Simulation summary

Formula & Symmetry & System & Method & Remark & Atomic volume [Å3/atom] & experiment \\
\hline
TbMnB3 & Cmcm & - & PBE & - & 11.2 & - \\
olivine lithium iron(II) phosphate & - & -3% biaxial strain in the (001) plane & PBEsol & not the ground state & 9.8 & unstrained LiFePO4 (Pnma): volume 10.40 Å³/atom (293 K, diffraction) \\
SnSiGe2 & P3m1 & - & r2SCAN & - & 25.0 & - \\
rock-salt titanium(III) nitride & - & - & PBE+D2 & - & 9.5 & volume 9.49 Å³/atom (diffraction) \\
Pb5SSe4 & I4/mmm & -0.75% biaxial strain in the (110) plane & PBEsol & - & 27.5 & - \\
ScInAlN3 & P3m1 & - & PBEsol & - & 10.7 & - \\
mohite (dicopper tin trisulfide) & - & - & r2SCAN & - & 20.0 & volume 20.11 Å³/atom (diffraction) \\
lanarkite (Pb2SO5) & - & - & PBEsol & - & 15.6 & volume 15.39 Å³/atom (diffraction) \\